When spinel FeCr₂S₄ is calculated with RPBE, the longitudinal velocity of sound is 5.81 km/s, the speed of sound (shear) is 3.21 km/s and the Debye temperature (ΘD) is 406 K. When it is measured, the Debye temperature is 250 K (cubic spinel, Moessbauer Debye temperature, Moessbauer spectroscopy).
When alpha-CsCl (Pm-3m) is calculated with r2SCAN, the longitudinal velocity of sound is 2.89 km/s, the speed of sound (shear) is 1.66 km/s and the Debye temperature (ΘD) is 167 K. Experiment gives it a longitudinal speed of sound of 2.809 km/s (CsCl type, 298 K, Hill average from single-crystal constants, ultrasonic pulse), a transverse speed of sound of 1.594 km/s (CsCl type, 286 K, Hill average from single-crystal constants, ultrasonic pulse) and a Debye temperature of 168 K (CsCl structure, 0 K, from elastic constants, low-temperature limit).
When rhombohedral Sb (R-3m) is calculated with PBEsol, the longitudinal velocity of sound is 3.58 km/s, the speed of sound (shear) is 2.14 km/s and the Debye temperature (ΘD) is 217 K. Experimentally, it has a longitudinal speed of sound of 3.4 km/s (solid, probably near melting point), a transverse speed of sound of 1800 m/s (α-As type) and a Debye temperature of 211 K (rhombohedral, 0 K).
When CuInTe₂ (No. 122) is calculated with revTPSS, the longitudinal velocity of sound is 3.52 km/s, the speed of sound (shear) is 1.81 km/s and the Debye temperature (ΘD) is 193 K. As measured, it has a longitudinal speed of sound of 3.52 km/s (at room temperature, by ultrasonic pulse-echo, on a polycrystal), a transverse speed of sound of 1.85 km/s (at room temperature, by ultrasonic pulse-echo, on a polycrystal) and a Debye temperature of 195 K (chalcopyrite, calorimetric, 0 K value, low-temperature specific heat).
When Cr₂AlC MAX phase is calculated with r²SCAN+D4, the longitudinal velocity of sound is 8.16 km/s, the speed of sound (shear) is 5.08 km/s and the Debye temperature (ΘD) is 746 K. In the lab, Cr2AlC (P63/mmc) shows a longitudinal speed of sound of 8000 m/s, or 8 km/s (approximate, from two later studies), a transverse speed of sound of 4770 m/s (211 MAX phase) and a Debye temperature of 648 K (211 MAX phase, calorimetric).
When rock-salt KBr (Fm-3m) is calculated with optB88-vdW, the longitudinal velocity of sound is 3.21 km/s, the speed of sound (shear) is 1.78 km/s and the Debye temperature (ΘD) is 171 K. Experiment gives it a longitudinal speed of sound of 3.08 km/s (at 298 K), a transverse speed of sound of 1.696 km/s (rock salt, single crystal, 300 K, Hill average of single-crystal constants, ultrasonic pulse) and a Debye temperature of 177 K (calorimetric, low-temperature limit).
We ran RPBE on RbOs2O6 (Fd-3m) and found that its longitudinal velocity of sound is 5.83 km/s, its speed of sound (shear) is 3.42 km/s and its Debye temperature (ΘD) is 456 K. As measured, it has a Debye temperature of 186 K (β-pyrochlore).
When Nb3Au (Pm-3n) is calculated with MS2, the longitudinal velocity of sound is 5.09 km/s, the speed of sound (shear) is 2.49 km/s and the Debye temperature (ΘD) is 313 K. As measured, it has a Debye temperature of 280 K (A15, calorimetric).
We ran SCAN on α-Ti (No. 194) and found that its longitudinal velocity of sound is 6.41 km/s, its speed of sound (shear) is 3.41 km/s and its Debye temperature (ΘD) is 439 K. Experimentally, Ti (P63/mmc) has a longitudinal speed of sound of 6.07 km/s (polycrystal, 295 K), a transverse speed of sound of 3125 m/s (298 K) and a Debye temperature of 420 K (compiled low-temperature limit).
We ran r2SCAN on L10 PtHg and found that its longitudinal velocity of sound is 3.35 km/s, its speed of sound (shear) is 1.37 km/s and its Debye temperature (ΘD) is 177 K. In experiments on PtHg (phase not stated), the Debye temperature is 206 K (from two-phase Hg63Pt37 sample, Mössbauer recoil-free fraction).
When Li2MoO4 (R-3) is calculated with r²SCAN+rVV10, the longitudinal velocity of sound is 4.80 km/s, the speed of sound (shear) is 2.37 km/s and the Debye temperature (ΘD) is 331 K.
We ran r2SCAN on InSb and found that its longitudinal velocity of sound is 3.63 km/s, its speed of sound (shear) is 2.01 km/s and its Debye temperature (ΘD) is 202 K. As measured, it has a longitudinal speed of sound of 3.4 km/s, a transverse speed of sound of 1.91 km/s (293 K) and a Debye temperature of 200 K (calorimetric, limit at 0 K).
When YAuGe (P63mc) is calculated with r2SCAN, the longitudinal velocity of sound is 4.19 km/s.
We ran LDA on MgAl2O4 spinel (Fd-3m) and found that its longitudinal velocity of sound is 9.65 km/s, its speed of sound (shear) is 5.32 km/s and its Debye temperature (ΘD) is 829 K. In the lab, MgAl2O4 (Fd-3m) shows a longitudinal speed of sound of 9.794 km/s (spinel, single crystal, 298 K, natural spinel disordered by heat treatment, isotropic average from single-crystal elastic constants, resonant ultrasound), a transverse speed of sound of 5.65 km/s (spinel, isotropic polycrystalline average) and a Debye temperature of 850 K (spinel, single crystal).
When ZrSiS (No. 129) is calculated with LAK, the longitudinal velocity of sound is 7.11 km/s, the speed of sound (shear) is 4.30 km/s and the Debye temperature (ΘD) is 539 K.
When α-Hf is calculated with RPBE, the longitudinal velocity of sound is 3.71 km/s, the speed of sound (shear) is 2.09 km/s and the Debye temperature (ΘD) is 243 K. In the lab, it shows a longitudinal speed of sound of 3671 m/s (hcp, 293 K), a transverse speed of sound of 2000 m/s, or 2 km/s (hcp) and a Debye temperature of 252.15 K.